DFT results

According to GW (G₀W₀@PBE), LiZnP in F-43m (at 4 GPa) has a theoretical band gap of 1.82 eV. Experimentally, LiZnP (F-43m) at ambient pressure has a band gap of 2.04 eV (direct).
At the r²SCAN level, B2AsSb in R3m (+3% uniaxial strain along [0001], other dimensions held) shows a theoretical band gap of 0.75 eV.
According to LDA, TiAlN2 in P4/mmm, no. 123 has a theoretical band gap of 0.00 eV.
According to PBEsol0, rubidium dichloroiodide in R-3m, no. 166 (constrained to the CsICl2 lattice) has a theoretical band gap of 3.87 eV.
According to PBE, ordered InP0.5Sb0.5 in P3m1, no. 156 has a theoretical band gap of 0.00 eV.
According to PBEsol, Y2SbP in P4/mmm has a theoretical band gap of 0.00 eV.
According to LAK, ScAuGa in P63mc, no. 186 has a theoretical band gap of 0.00 eV.
At the PBEsol0 level, copper(I) chloride in F-43m, no. 216 (constrained to the CuBr lattice) shows a theoretical band gap of 2.17 eV. When unstrained CuCl (F-43m) is measured, the band gap is 3.4 eV.
According to HSE06@PBE, GaBNP in P3m1, no. 156 (+2.4% (0001) biaxial strain) has a theoretical band gap of 1.20 eV.
According to PBE, strontium fluoride in Fm-3m, no. 225 (constrained to the BaF2 lattice) has a theoretical band gap of 5.79 eV.
According to PW91, halite (sodium chloride) (ε = +1.6% along [110], all other strain components zero) has a theoretical band gap of 5.11 eV. Measurements on unstrained NaCl (NaCl structure, Fm-3m) find a band gap of 8.5 eV (approximate value).
According to GLLB-SC, rock-salt SrTe in Fm-3m (+1.2% biaxial strain in the (110) plane) has a theoretical band gap of 3.30 eV. In the lab, unstrained SrTe (Fm-3m) shows a smallest direct gap of 3.6 eV (optical spectroscopy).
According to r2SCAN+rVV10, InAl2N3 in P3m1, no. 156 (+3% equibiaxial strain in (0001), other strain components zero) has a theoretical band gap of 1.54 eV.
At the GW (G₀W₀@PBE) level, wurtzite GaN in P63mc shows a theoretical band gap of 3.12 eV. Measurements on it find a band gap of 3.4 eV (hexagonal).
At the PBE level, ruthenium aluminide in P4/mmm, no. 123 (constrained to the RuIr lattice) shows a theoretical band gap of 0.00 eV. As measured, unstrained RuAl (Pm-3m) has a band gap of 0 eV (metallic, no gap).
According to GW (G₀W₀@PBE), MgZn2O3 in P3m1, no. 156 (+1.5% axial strain in the [0001] direction) has a theoretical band gap of 2.60 eV. Experimentally, MgZn2O3 (alloy, P63mc) has a band gap of 3.99 eV (film, optical transmission).